[BLYP] KLi2Sb in R3m: B0 = 16 GPa
[DFT (PBEsol)] Rb2NaLiTe2 in P-4m2: B0 = 19 GPa
[PET-OMat-S (machine-learned potential)] Ta6AgAu3 in Amm2: B0 = 178 GPa
[SevenNet-l3i5 (machine-learned potential)] Zn2TiGeO6 in R3: B0 = 178 GPa
[PET-OMat-S (machine-learned potential)] MgGeO3 in R32: B0 = 169 GPa [experimental value: MgGeO3 (R-3): bulk modulus 180 GPa (single crystal, high-pressure single-crystal X-ray diffraction)]
[MACE-MPA-0 (machine-learned potential)] Pt8Pd3Au in C2/m: B0 = 211 GPa
[N12] FrCs3I4 in Cmmm: B0 = 8 GPa
[DFT (PBEsol)] Pt8Pd2ZnHg in I4/mmm: B0 = 238 GPa
[PET-OMAD-S (machine-learned potential)] Ba3SrZn4In4 in Pm: B0 = 33 GPa
[rVV10] CaCd3F4Cl4 in Pm: B0 = 31 GPa
[PET-OMAD-S (machine-learned potential)] Cd2AgAu5 in I4/mmm: B0 = 127 GPa
[PET-MAD-S 1.6 (machine-learned potential)] MgPt2Zn2Ga2 in R-3m: B0 = 106 GPa